First-principles data

1. orthorhombic silver dicyanamide (space group Pnma), uniaxial strain ε = -1% along [001]: PET-MAD-S 1.6 (machine-learned potential) cell volume per atom 15 Å3/atom; vs observed: unstrained AgC2N3 (Pnma): volume 14.53 Å³/atom (diffraction)
2. rhombohedral Cd2Ir3Zr2 (space group R-3m), uniaxial strain ε = +2.4% along [1-100]: r²SCAN cell volume per atom 19 Å3/atom
3. cubic ordered Mg1.5Zn0.5Si (space group Pn-3m): r²SCAN cell volume per atom 20 Å3/atom
4. trigonal C3N3NbTi5 (space group P3m1): GGA-PBEsol cell volume per atom 10 Å3/atom
5. monoclinic germanium ditelluride (space group P2_1/c): r²SCAN+D3(BJ) cell volume per atom 33 Å3/atom
6. InAl7N5As3 (space group Pm): r²SCAN cell volume per atom 15 Å3/atom
7. MgHg2Zn3Te6 (space group P3m1): r²SCAN cell volume per atom 32 Å3/atom
8. SrAlF6 (space group Fm-3m): mBEEF cell volume per atom 19 Å3/atom
9. Ba2Zn (space group I4/mcm): LDA cell volume per atom 38 Å3/atom
10. tetragonal AsBr2Cl4Cs2Na (space group I4/mmm): r²SCAN cell volume per atom 31 Å3/atom
11. cubic PtTi3 (space group Pm-3n), (111) biaxial strain, ε = -2%: r²SCAN cell volume per atom 16 Å3/atom; vs observed: unstrained PtTi3 (Pm-3n): volume 15.91 Å³/atom (diffraction)
12. orthorhombic OTeY (space group Cmce): r²SCAN cell volume per atom 21 Å3/atom
13. rhombohedral Na7O6Ta (space group R3): OFR2 cell volume per atom 13 Å3/atom
14. CdCuZn2 (space group P4/mmm): r²SCAN cell volume per atom 15 Å3/atom
15. trigonal Al4AsB2Sb5 (space group P3m1): GGA-PBEsol cell volume per atom 24 Å3/atom
16. trigonal AlPPb (space group P3m1): SCAN+rVV10 cell volume per atom 25 Å3/atom